DFT results

| Compound | Symmetry | Case | observed | Functional | Average volume per atom [A^3/atom] |
|---|---|---|---|---|---|
| rock-salt sodium fluoride | Fm-3m | +1.6% biaxial strain in the (001) plane | unstrained NaF (Fm-3m): volume 12.44 Å³/atom (303 K, diffraction) | PBEsol+D3(BJ) | 12.2 |
| monoclinic LaScPd2InGa | Cm | - | - | SevenNet-0 (machine-learned potential) | 21.7 |
| hexagonal MoNi2 | P6/mmm | - | - | DFT (PBEsol) | 11.9 |
| orthorhombic WAu3 | Pmmn | -0.75% uniaxial strain along [010] | - | DFT (r2SCAN) | 16.9 |
| cubic KPbTa2O6 | Fm-3m | - | - | vdW-DF3-opt1 | 12.9 |
| monoclinic Ta3W6Mo2 | C2/m | - | - | DFT (PBEsol) | 16.1 |
| tetragonal AlTiTaO6 | P4_2nm | - | - | DFT (PBEsol) | 10.3 |
| Au3Ni4In2 | C2/m | - | - | DFT (r2SCAN) | 14.8 |
| orthorhombic VRuCoSi3 | Pmm2 | - | - | DFT (r2SCAN) | 14.0 |
| cubic Ca2ZnGe | Fm-3m | - | - | DFT (r2SCAN) | 23.9 |
| cubic Ni6BBi2 | Fm-3m | - | - | PET-OMAD-S (machine-learned potential) | 12.8 |
| Ag3POS3 | Cm | - | - | MACE-MPA-0 (machine-learned potential) | 21.2 |